compound	symmetry	system	theory	remark	volume [Å³ per atom]	experimental value
alpha-germanium telluride	-	+1% [11-20] uniaxial strain	PBEsol	-	26.3	unstrained GeTe (Fm-3m): volume 26.81 Å³/atom (diffraction)
orthorhombic NiPtFe2	Pmmm	-	PBEsol	-	12.2	-
CsTe2O6	R-3m	-	PBEsol	-	15.8	volume 15.55 Å³/atom (298 K, diffraction)
tetragonal TiHfPb2O6	P4/mmm	pressure: 20 GPa	PBE	-	12.2	-
tetragonal ordered Cd0.5Hg0.5Te	P-4m2	-	RPBE	-	38.3	-
wurtzite gallium antimonide	P6_3mc	pressure: 4 GPa	PBEsol	-	26.7	-
TiTaSi4	C2/m	+1% biaxial strain in the (001) plane	PBEsol	-	14.5	-
trigonal TiWS3Te	P3m1	-	rev-vdW-DF2	-	20.1	-
triclinic potassium iodate (KIO3)	P1	-	PBE+D3	-	18.4	volume 17.78 Å³/atom (diffraction)
tetragonal TiZrBa2O6	P4/mmm	-4.5% (001) biaxial strain	PBE	-	13.4	-
Ga4TeSeS2	P3m1	+2% uniaxial strain along [1-100]	PBE+D3(BJ)	-	24.5	-
luzonite-type Ga0.75In0.25N	-	-	PBEsol	-	12.3	-
rhombohedral VHfCSi	R3m	pressure: 10 GPa	PBEsol	-	12.7	-
BaCaVO4	I4mm	+3% biaxial strain in the (100) plane	PBEsol	-	13.8	-
HfTaMoC3	P-3m1	-2.25% uniaxial strain along [11-20]	PET-MAD-S 1.6 (machine-learned potential)	-	11.2	-
Ta3Sn	Pm-3n	-	PBEsol	-	18.2	volume 18.36 Å³/atom (diffraction)
trigonal ordered MoS1.5Se0.5	P3m1	+1% [11-20] uniaxial strain	GFN1-xTB (tight binding)	doubtful: it relaxed to a cell whose proportions differ from the given one's by over 8%	18.6	-
TaVN2	P3m1	-	r2SCAN	-	11.4	-
BiAlSb2Te6	R3m	+1.6% biaxial strain in the (0001) plane	optB88-vdW	-	33.8	-
rhombohedral Al2Ta3C3Si2	R3m	+0.75% (10-10) biaxial strain	PBEsol	-	12.9	-
Sc2ZrAs2Se2	Pmmm	+3% biaxial strain in the (010) plane	PBEsol	-	23.0	-
tetragonal AlTiSc2O6	P4/mmm	-	SevenNet-l3i5 (machine-learned potential)	-	10.6	-
CoZnO2	P3m1	+1.5% biaxial strain in the (0001) plane	rigid-ion Morse (force field)	not the ground state	11.9	-
3C-gallium phosphide	-	-	PET-MAD-S 1.6 (machine-learned potential)	-	20.2	volume 20.24 Å³/atom (diffraction)
Zn5S2Se2Te	I4mm	-	PET-MAD-S 1.6 (machine-learned potential)	-	20.0	-
trigonal Mo4Ti8CN3	P-3m1	pressure: 8 GPa	PBEsol	-	12.4	-
hexagonal zinc sulfide (ZnS)	P6_3mc	-	SevenNet-0 (machine-learned potential)	-	20.2	ZnS (10-layer polytype, P63mc): volume 19.76 Å³/atom (diffraction)
rhombohedral antimony trisulfide (Sb2S3)	R-3m	-	PBE+D3(BJ)	-	23.6	Sb2S3 (Pnma): volume 24.37 Å³/atom (diffraction)
Mn3S2Se	I-4m2	-	PBE	not the ground state	23.6	-
monoclinic ordered Mg0.5Zn0.5O	Cm	-	PET-MAD-S 1.6+D3(BJ) (machine-learned potential)	-	11.7	-
orthorhombic WSnS3Se	Ima2	-	SevenNet-0 (machine-learned potential)	-	23.6	-
Sr2AlSbO6	Fm-3m	at 5 GPa	PBE	-	11.8	-